DFT results

wolframite-type nickel(II) molybdate (space group P2/c, #13)
functional: mTASK
largest spin moment on one atom: 1.740 μB
lab value: NiMoO4 (C2/m): ordered moment 1.45 μB (for Ni, 1.5 K, neutron powder diffraction)

RbCoGaF6 (space group P312)
functional: hybrid DFT (HSE06)
largest spin moment on one atom: 2.771 μB

H4CuO2Cl2 (space group Pmna)
functional: r2SCAN+SOC
largest spin moment on one atom: 0.660 μB
largest orbital moment on one atom, in size: 0.062 μB

VSn2PtSe8 (space group P3m1), +1.6% uniaxial strain along [0001]
functional: HSEsol
largest spin moment on one atom: 1.531 μB

C8H20AsLiO4 (space group C2/c, #15)
functional: PBEsol+D3(BJ)
largest spin moment on one atom: 0.725 μB

Hf1 N4 V1 Zr2 (space group Cm, #8), uniaxial [100] strain of +1.5%
functional: HISS
largest spin moment on one atom: 2.052 μB

O6 V3 Zr1 (space group R-3, #148), at the lattice parameters of ZrNb3O6
functional: DFT (r2SCAN)
largest spin moment on one atom: 1.874 μB

Cs3 O4 Rb1 Rh1 (space group Cm, #8), +1.8% shear deformation between [010] and [100]
functional: DFT (LDA)
largest spin moment on one atom: 1.480 μB